First-principles data

Q: What does HSE06@PBE give for an isolated sheet of SnSSe?
A: The calculated direct band gap is 2.162 eV.

Task: estimate the rSCAN result for B2 NiMn (+3% shear deformation between [001] and [110]).
Answer: total magnetic moment per atom 2.38 μB/atom

Q: What does SevenNet-l3i5 (machine-learned potential) give for WTaCuAl5 (P4/mmm)?
A: The heat of formation is -0.19 eV per atom.

Q: What does r²SCAN+D3(BJ) give for H3TeCCl3 (P21/c) (ε_[010] = +1%, uniaxial)?
A: The a-axis lattice constant is 10.20 Å, the b lattice parameter is 6.384 Å, the c-axis length is 10.56 Å, the density is 2.792 g cm⁻³, the average nearest-neighbor distance ⟨d_NN⟩ is 1.750 Å and the min. Cl–1NN distance is 2.381 Å.
Experimentally, H3TeCCl3 (P21/c) has a = 10.307 Å (crystal structure determination, on the paper's own axes).